{"formula": "In2Ga3P4As", "sg": "Cm", "case": "-1% uniaxial strain along [100]", "xc": "GGA-PBEsol", "cell volume per atom [A^3/atom]": 22}
{"formula": "RuIn3", "sg": "P42/mnm", "xc": "HSE", "cell volume per atom [A^3/atom]": 22}
{"formula": "BaSr3Sc2O6", "sg": "C2", "xc": "SevenNet-l3i5 (machine-learned potential)", "cell volume per atom [A^3/atom]": 17}
{"formula": "CuNbMo14", "sg": "Cmmm, No. 65", "xc": "GGA-PBEsol", "cell volume per atom [A^3/atom]": 15}
{"formula": "Sb2STe2", "sg": "P2/m", "case": "+2% uniaxial strain along [010]", "xc": "rev-vdW-DF2", "cell volume per atom [A^3/atom]": 30}
{"formula": "L12 Au3Cu", "case": "under biaxial strain of -1% in the (110) plane", "xc": "PET-OMat-S (machine-learned potential)", "cell volume per atom [A^3/atom]": 16, "lab value": "unstrained Au3Cu (Pm-3m): volume 15.58 Å³/atom (diffraction)"}
{"formula": "Nb3Al2", "sg": "P4/mbm, No. 127", "case": "at p = 5 GPa", "xc": "GGA-PBEsol", "cell volume per atom [A^3/atom]": 16}
{"formula": "TiVCr2N4", "sg": "Pmmm", "case": "at 2 GPa", "xc": "GGA-PBEsol", "remark": "doubtful", "cell volume per atom [A^3/atom]": 9}
{"formula": "ScCr5N6", "sg": "C2/m, No. 12", "case": "at p = 4 GPa", "xc": "GGA-PBEsol", "cell volume per atom [A^3/atom]": 9}
{"formula": "Ta8N", "sg": "P4_2/mnm, No. 136", "xc": "HSE", "cell volume per atom [A^3/atom]": 17}
{"formula": "MoTlF6", "sg": "R-3, No. 148", "xc": "r²SCAN", "remark": "doubtful: it relaxed to a cell whose proportions differ from the given one's by over 8%", "cell volume per atom [A^3/atom]": 18}
{"formula": "Sn5STe4", "sg": "R-3m", "xc": "r²SCAN", "cell volume per atom [A^3/atom]": 31}
{"formula": "In3Ga3NP4As", "sg": "P1, No. 1", "case": "under biaxial strain of +0.75% in the (010) plane", "xc": "HSE", "cell volume per atom [A^3/atom]": 22}
{"formula": "ScCr2Si2", "sg": "I4/mmm", "xc": "GGA-PBEsol", "remark": "not the ground state", "cell volume per atom [A^3/atom]": 14}
{"formula": "FePtNiSi3", "sg": "Pmm2, No. 25", "xc": "r²SCAN", "cell volume per atom [A^3/atom]": 14}
{"formula": "SrGe2Se3", "sg": "Immm, No. 71", "xc": "GGA-PBEsol", "cell volume per atom [A^3/atom]": 25}
{"formula": "Pt5Sn2", "sg": "P4/mmm", "xc": "r²SCAN", "cell volume per atom [A^3/atom]": 18}
{"formula": "C20H16Br2", "sg": "P-1, No. 2", "case": "at p = 1.5 GPa", "xc": "r2SCAN+D4", "cell volume per atom [A^3/atom]": 9, "lab value": "C20H16Br2 (P-1) at ambient pressure: volume 10.60 Å³/atom (133 K, diffraction)"}
{"formula": "Sn3Bi6SbAs2", "sg": "C2/m, No. 12", "xc": "PET-MAD-S 1.6 (machine-learned potential)", "cell volume per atom [A^3/atom]": 30}
{"formula": "Sb4S3", "sg": "R-3m, No. 166", "case": "under biaxial strain of -0.5% in the (0001) plane", "xc": "rev-vdW-DF2", "cell volume per atom [A^3/atom]": 26}
{"formula": "Ru7Ga3", "sg": "C2/m", "xc": "HSE12s", "cell volume per atom [A^3/atom]": 13}
{"formula": "ordered Cu2ZnSi0.5Ge0.5S2Te2", "sg": "Amm2, No. 38", "xc": "r²SCAN", "cell volume per atom [A^3/atom]": 22}
{"formula": "ScPd5Sb", "sg": "P4/mmm, No. 123", "xc": "PBEsol+SOC", "cell volume per atom [A^3/atom]": 17}
{"formula": "Li2WF6", "sg": "P-31c, No. 163", "xc": "r²SCAN", "cell volume per atom [A^3/atom]": 11}